Computed values

At the PBE level, NaMnAs in No. 129 (remark: not the ground state) shows a density of states within about 0.2 eV of the Fermi level of 0.705 states/eV per atom, a spin polarisation near the Fermi level of -17.20 % and a largest spin moment on one atom of 2.098 μB. As measured, NaMnAs (P4/nmm) has an ordered moment of 4 μB (tetragonal Cu2Sb-type, powder, for Mn, neutron diffraction).

At the GFN1-xTB (tight binding) level, ordered WSe1.25S0.75 in No. 8 (biaxially strained by -1.2% in the (100) plane) shows a calculated smallest direct gap of 1.571 eV.